BEEF-vdW predicts that monoclinic NiCuGe$_{3}$O$_{8}$ in No. 8 ((100) in-plane biaxial strain of -1.5%) has an atomic volume of 10.6 Å³/atom.
SCAN gives hexagonal KIBr$_{2}$ in No. 194 an atomic volume of 48.0 Å³/atom.
HSE06 predicts that tetragonal BeH$_{2}$ in No. 122 has an atomic volume of 8.1 Å³/atom. In the lab, BeH2 (Ibam) shows a volume of 8.09 Å³/atom (diffraction).
MS-PBEl predicts that GaP has an atomic volume of 20.7 Å³/atom. In the lab, it shows a volume of 20.24 Å³/atom (diffraction).
PBEsol predicts that rhombohedral AlCdSbS in No. 160 (remark: without LO-TO splitting) has an ω$_{max}$(Γ) of 405 cm^-1.
PBEsol gives Hg4S3Se in R3m an atomic volume of 26.2 Å³/atom.
HSE06 predicts that trigonal TiCrSi$_{3}$C$_{5}$ in No. 156 ((0001) in-plane biaxial strain of -0.5%) has a maximum atom-resolved spin moment of 2.100 μB, an energy difference ΔE with respect to the unstrained lattice of 0.838 meV/atom and a mean in-plane normal stress in the tension-positive convention of -2.430 GPa.
SevenNet-0 (machine-learned potential) gives triclinic Ag$_{2}$Ge$_{2}$Si$_{2}$As$_{5}$P in No. 1 (remark: doubtful: it relaxed to a cell whose proportions differ from the given one's by over 8%) an isotropic aggregate V$_{S}$ of 1.704 km/s and an elastic Debye temperature θ$_{D}$ of 201.4 K.
PBEsol predicts that GaAl2P3 in P3m1 (at 2 GPa) has a calculated energy band gap of 1.38 eV.
LDA gives triclinic BiIn$_{4}$Sb$_{3}$S$_{4}$ in No. 1 (remark: doubtful: it includes the strain energy of another functional's geometry) a ΔH$_{mix}$ relative to InSbS (C2/m) and InBiS (C2/m) of -0.267 meV/atom.
PBEsol+D3(BJ) gives Sn2Pb3Si3 in Cmm2 (+0.5% biaxial strain in the (001) plane) a DOS near E$_{F}$ (about ±0.2 eV) of 0.167 states/eV per atom.
r²SCAN predicts that hexagonal NiRu$_{5}$ in No. 187 (at a pressure of 10 GPa) has an atomic volume of 12.7 Å³/atom.
r²SCAN gives orthorhombic AgRu$_{5}$W$_{2}$ in No. 38 a DOS near E$_{F}$ (about ±0.2 eV) of 0.739 states/eV per atom.
PET-MAD-S 1.6 (machine-learned potential) predicts that rhombohedral CdHgSTe in No. 160 has a min. optical phonon freq. at Γ (imag. as negative) of 24.72 cm^-1.
HSE06 predicts that Ba2LaNbO6 in I4/m (+1.6% uniaxial strain along [100]) has a unit cell dimension c of 8.707 angstrom, a crystallographic density D$_{x}$ of 6.199 g/cc, a mean NN distance of 2.184 angstrom, a shortest La–neighbor distance in the first coordination shell of 2.360 angstrom, a largest La–ligand distance in the first coordination shell of 2.397 angstrom and an average transverse strain of -0.474 %.
HSE06 predicts that SrZrO3 in Pnma (+6.75% shear strain between [010] and [100]) has a calculated lowest direct band-gap energy E$_{dir}$ of 5.146 eV.
PET-MAD-S 1.6+D3(BJ) (machine-learned potential) predicts that In4N3P in Cm has an E$_{form}$ of -0.10 eV/atom.
AM05 predicts that orthorhombic Y$_{2}$La$_{2}$O$_{4}$TeSe in No. 38 has a conduction-band effective mass of 3.68 m0.
LDA+U gives ThCr2Si2-type Ir$_{2}$GdSi$_{2}$ ((001) in-plane biaxial strain of +1%) a net magnetization of 0.00 μ_B/atom.
PET-OMat-S (machine-learned potential) predicts that tetragonal PtCa$_{2}$SrBa in No. 123 has a modulus of rigidity (Hill average) of 12.07 GPa, a Young's modulus (Voigt–Reuss–Hill average) of 30.66 GPa, an elastic stiffness c11 of 47.30 GPa, an elastic stiffness c12 of 10.79 GPa, an elastic stiffness c13 of 9.12 GPa and an elastic stiffness c33 of 47.32 GPa.
PBEsol+D3(BJ) gives monoclinic Zn$_{5}$BeS$_{4}$Te$_{2}$ in No. 8 a hole effective mass (harmonic mean over directions) of 0.459 m0.
B3PW91 predicts that tetragonal Zn$_{2}$Hg$_{3}$Te$_{5}$ in No. 119 (+2.4% uniaxial deformation along [001], cell otherwise fixed) has a calculated energy band gap of 0.78 eV.
SCAN+rVV10 gives anatase-type SnO$_{2}$ an E$_{form}$ of -1.84 eV/atom. Experimentally, SnO2 (tetragonal, P42/mnm) has a formation enthalpy of -581 kJ/mol (293 K).
HISS predicts that L12 InNi$_{3}$ has an atomic volume of 12.8 Å³/atom.